Formula & Space group & Method & Cell volume per atom [Å³ per atom] & expt. \\
\hline
Cs3K4AsTe2 & P63/mmc & GGA-PBE & 49.8 & - \\
sodium silver gallium telluride (NaAgGa2Te4) & I-4 & r²SCAN & 32.4 & - \\
manganese oxide (MnO) & Pmn21 & r²SCAN & 13.4 & MnO (Fm-3m): volume = 10.98 Å³/atom (diffraction) \\
barium tin technetium oxide (Ba2SnTcO6) & P4/mmm & HSE & 13.5 & - \\